[DFT-PBEsol] Ca2GeO4 in Pnma, temperature: 300: phonon thermal conductivity κ_ph in the best heat-conducting direction at 300 K (Boltzmann transport, PBEsol functional) = 7.12 W/mK, PBEsol-BTE mean phonon thermal conductivity at 300 K neglecting phonon-isotope scattering = 6.34 W/mK, four-phonon scattering fraction for heat-carrying phonons at 300 K (BTE, PBEsol) = 3.8 %, MFP above which phonons contribute half of κ_L at 300 K from the Boltzmann transport equation with PBEsol = 43.5 nm, lattice thermal conductivity along the a axis at 300 K from the Boltzmann transport equation with the PBEsol functional = 4.57 W/mK, lattice thermal conductivity along the b axis at 300 K from the Boltzmann transport equation with PBEsol = 7.01 W/mK; vs observed: Ca2GeO4 (cunyite, Pnma): thermal conductivity = 0.03 W/(cm K) (298 K, Cr4+-doped laser crystal)
[DFT-PBEsol] NaCl-type magnesium selenide, temperature: 300: phonon thermal conductivity κ_ph in the best heat-conducting direction at 300 K (Boltzmann transport, PBEsol functional) = 10.97 W/mK, PBEsol-BTE mean phonon thermal conductivity at 300 K neglecting phonon-isotope scattering = 11.28 W/mK, four-phonon scattering fraction for heat-carrying phonons at 300 K (BTE, PBEsol) = 21.1 %, MFP above which phonons contribute half of κ_L at 300 K from the Boltzmann transport equation with PBEsol = 89.5 nm, lattice thermal conductivity along the a axis at 300 K from the Boltzmann transport equation with the PBEsol functional = 10.97 W/mK, lattice thermal conductivity along the b axis at 300 K from the Boltzmann transport equation with PBEsol = 10.97 W/mK
[DFT-PBEsol] AuCdCuSiTe₄ in I4̄, temperature: 300 (remark: without scattering by electrons): phonon thermal conductivity κ_ph in the best heat-conducting direction at 300 K (Boltzmann transport, PBEsol functional) = 1.07 W/mK, PBEsol-BTE mean phonon thermal conductivity at 300 K neglecting phonon-isotope scattering = 1.00 W/mK, lattice thermal conductivity along the a axis at 300 K from the Boltzmann transport equation with the PBEsol functional = 1.07 W/mK, lattice thermal conductivity along the b axis at 300 K from the Boltzmann transport equation with PBEsol = 1.07 W/mK, κ_lat,c (300 K, BTE, PBEsol) = 0.82 W/mK
[DFT-PBEsol] Be₃ZnSe₄ in P4̄3m, temperature: 300: phonon thermal conductivity κ_ph in the best heat-conducting direction at 300 K (Boltzmann transport, PBEsol functional) = 29.21 W/mK, PBEsol-BTE mean phonon thermal conductivity at 300 K neglecting phonon-isotope scattering = 33.62 W/mK, four-phonon scattering fraction for heat-carrying phonons at 300 K (BTE, PBEsol) = 7.4 %, MFP above which phonons contribute half of κ_L at 300 K from the Boltzmann transport equation with PBEsol = 165.2 nm, lattice thermal conductivity along the a axis at 300 K from the Boltzmann transport equation with the PBEsol functional = 29.21 W/mK, lattice thermal conductivity along the b axis at 300 K from the Boltzmann transport equation with PBEsol = 29.21 W/mK
[DFT-PBEsol] zinc-blende BP in F-43m, temperature: 300: phonon thermal conductivity κ_ph in the best heat-conducting direction at 300 K (Boltzmann transport, PBEsol functional) = 502.27 W/mK, PBEsol-BTE mean phonon thermal conductivity at 300 K neglecting phonon-isotope scattering = 562.41 W/mK, four-phonon scattering fraction for heat-carrying phonons at 300 K (BTE, PBEsol) = 2.8 %, MFP above which phonons contribute half of κ_L at 300 K from the Boltzmann transport equation with PBEsol = 642.1 nm, lattice thermal conductivity along the a axis at 300 K from the Boltzmann transport equation with the PBEsol functional = 502.27 W/mK, lattice thermal conductivity along the b axis at 300 K from the Boltzmann transport equation with PBEsol = 502.27 W/mK; vs observed: thermal conductivity = 350 W/(m K) (300 K)
[DFT-PBEsol] chalcopyrite AGSe, temperature: 300: phonon thermal conductivity κ_ph in the best heat-conducting direction at 300 K (Boltzmann transport, PBEsol functional) = 1.07 W/mK, PBEsol-BTE mean phonon thermal conductivity at 300 K neglecting phonon-isotope scattering = 1.06 W/mK, four-phonon scattering fraction for heat-carrying phonons at 300 K (BTE, PBEsol) = 32.4 %, MFP above which phonons contribute half of κ_L at 300 K from the Boltzmann transport equation with PBEsol = 11.2 nm, lattice thermal conductivity along the a axis at 300 K from the Boltzmann transport equation with the PBEsol functional = 1.07 W/mK, lattice thermal conductivity along the b axis at 300 K from the Boltzmann transport equation with PBEsol = 1.07 W/mK; vs observed: thermal conductivity = 1.1 W/(m K) (single crystal, in the basal plane)
[DFT-PBEsol] Os₂Ge₃ in Pbcn, temperature: 300: phonon thermal conductivity κ_ph in the best heat-conducting direction at 300 K (Boltzmann transport, PBEsol functional) = 4.54 W/mK, PBEsol-BTE mean phonon thermal conductivity at 300 K neglecting phonon-isotope scattering = 3.93 W/mK, four-phonon scattering fraction for heat-carrying phonons at 300 K (BTE, PBEsol) = 4.9 %, MFP above which phonons contribute half of κ_L at 300 K from the Boltzmann transport equation with PBEsol = 59.5 nm, lattice thermal conductivity along the a axis at 300 K from the Boltzmann transport equation with the PBEsol functional = 3.35 W/mK, lattice thermal conductivity along the b axis at 300 K from the Boltzmann transport equation with PBEsol = 3.74 W/mK